Simulation summary

CdZnSeTe [Pmm2] ((001) biaxial strain, ε = -2%) was studied in DFT (LDA), where its theoretical smallest direct gap equals 0.457 eV. Within r2SCAN+rVV10, InAuB2C2 [P-3m1] (on the lattice of LiAuB2C2) is found to have a density of states within about 0.2 eV of the Fermi level of 0.174 states/eV per atom. Within DFT-PBEsol, GaVS4 [Cmcm] (+0.8% biaxial strain in the (001) plane) is found to have an energy relative to the unstrained cell of 0.760 meV/atom and a mean in-plane stress, positive in tension of 0.794 GPa. Within DFT-PBEsol, CrW2CN2 [Imm2] (on the lattice of CrNb2CN2) is found to have a theoretical band gap of 0.00 eV. Within CHGNet 0.3.0 (machine-learned potential), SiIn [Fm-3m] is found to have a volume of 21.6 Å³/atom. Within DFT-PBE, In5GaAs6 [Cm] (+2.4% biaxial strain in the (001) plane) is found to have a volume of 29.6 Å³/atom. Within PET-OMat-S (machine-learned potential), luberoite (Pt5Se4) ((001) biaxial strain, ε = -1.5%) is found to have a volume of 18.9 Å³/atom. In the lab, unstrained Pt5Se4 (P21/c) shows a volume of 18.35 Å³/atom (diffraction). Within DFT-r2SCAN, ScAlO3 [R-3c] (at 20 GPa) is found to have an electron effective mass of 2.22 m_e. Cu2CoPtAl4 [Cmmm] was studied in DFT-r2SCAN, where its magnetic moment equals 0.13 μB/atom. InAl2N3 [Cm] ((010) biaxial strain, ε = +3%) was studied in DFT-PBEsol, where its energy relative to the unstrained cell equals 23.01 meV/atom and its mean in-plane stress, positive in tension equals 10.15 GPa. Cs2CuAlI6 [P4/mmm] was studied in PET-OMAD-S (machine-learned potential), where its lowest optical phonon at the zone centre (negative if imaginary) equals -87.84 cm⁻¹. Within DFT-r2SCAN, NaMnVF6 [P42nm] is found to have a formation energy of -3.11 eV/atom.